DFT results

With r²SCAN, we obtain for niobium dioxide fluoride (NbO2F) (space group P212121) a theoretical bandgap energy of 3.37 eV. When NbO2F (alloy, Pm-3m) is measured, the band gap is 3.1 eV (diffuse reflectance).

Calculations on FeSeS (space group P2/m) with HSE06 yield a theoretical bandgap energy of 1.45 eV.

Calculations on Ag2Mo2O5(SeO3)2 (space group C2/c) with HSE06 yield a theoretical bandgap energy of 3.21 eV.

Calculations on PdCu2GeSe4 (space group I-42m) with HSE06 yield a theoretical bandgap energy of 0.00 eV.

Calculations on Sc6P2Se3S (space group C2/m) with HSE06 yield a theoretical bandgap energy of 0.00 eV.

Calculations on IrFr5O6 (space group C2/m) with HSE06 yield a theoretical bandgap energy of 0.84 eV.

With r²SCAN, we obtain for Hf2Ni2GaBi (space group I-42d) a theoretical bandgap energy of 0.47 eV.

Calculations on IrMoTa2 (space group Fm-3m) with r²SCAN yield a theoretical bandgap energy of 0.00 eV.

Calculations on Sn4Rh3 (space group C2/m) with r²SCAN yield a theoretical bandgap energy of 0.00 eV.

Calculations on Sr2BN2Br (space group R-3m) with HSE06 yield a theoretical bandgap energy of 3.54 eV.

Calculations on Bi2Au3Sb (space group Cmcm) with r²SCAN+rVV10 yield a theoretical bandgap energy of 0.00 eV.

With r²SCAN+rVV10, we obtain for Sn2InKBr6 (space group C2/c) a theoretical bandgap energy of 2.44 eV.

Calculations on Mg2SrRb3Cl9 (space group P-3m1) with r²SCAN+rVV10 yield a theoretical bandgap energy of 5.64 eV.

With r²SCAN, we obtain for Al3Au6Sr2 (space group R-3c) a theoretical bandgap energy of 0.00 eV.

Calculations on cadmium(II) oxide (CdO) (space group I4/m) with r²SCAN yield a theoretical bandgap energy of 0.62 eV. When CdO (Fm-3m) is measured, the optical gap is 2.5 eV.

With HSE06, we obtain for TiCdRb2S4 (space group Pmmn) a theoretical bandgap energy of 2.81 eV.